Calculated properties

mBEEF run on Ti-W compound TiW2 in I4/mmm, no. 139 finished: density of states within about 0.4 eV of the Fermi level = 0.963 states/eV per atom
SevenNet-0 (machine-learned potential) run on potassium lead phosphide KPbP in P63mc, no. 186 finished: bulk modulus = 17 GPa
HSE12s run on scandium tin sulfide Sc3SnS2 in C2/m, no. 12 finished: calculated band gap = 0.00 eV
HSE12 run on AlCaHSi(11-20) in P3m1, no. 156, thickness t = 10.3 Å finished: calculated band gap = 1.11 eV
DFT-LDA run on calcium lead bromide CaPb2Br6 in C2/m, no. 12 finished: calculated smallest direct gap = 3.180 eV
GGA-PBEsol run on copper indium sulfide CuInS2 in Pnma, no. 62 (remark: doubtful: the gap is so narrow that the bands may be inverted) finished: mean electron mass = 0.06 m_e; vs observed: CuInS2 (I-42d): electron mass 0.16 m_e
DFT-LDA run on Ti2InN in R-3m finished: density of states within about 0.4 eV of the Fermi level = 0.579 states/eV per atom
LAK run on Al7P5As2 in R3m, neutral As vacancy (site 1 of 2), 56-atom cell, from the pure elements (remark: doubtful: it includes the strain energy of another functional's geometry) finished: defect formation energy = 4.35 eV
HSE run on tantalum indium selenide Ta3In2Se6 in R32, no. 155, (10-11) facet, thickness t = 10.1 Å finished: density of states within about 0.2 eV of the Fermi level = 0.335 states/eV per atom
PET-OMat-S (machine-learned potential) run on Ca-Cu-Ga compound CaCu2Ga3 in P6/mmm, no. 191, neutral Ca vacancy, 36-atom simulation cell, with respect to the elemental phases finished: defect formation energy = 2.69 eV
DFT-LDA run on Hf-Pd-Cu-Ga compound HfPdCuGa in F-43m, no. 216, (110) facet, thickness t = 4.4 Å finished: work function = 4.39 eV
GGA-PBEsol run on Co-Cu compound Co3Cu5 in R-3m, no. 166 finished: density of states within about 0.2 eV of the Fermi level = 0.851 states/eV per atom, spin polarisation near the Fermi level = -60.23 %, shear modulus (Hill average) = 76.71 GPa, Young's modulus (Hill average) = 202.6 GPa, elastic constant C11 = 329.4 GPa, elastic constant C12 = 144.9 GPa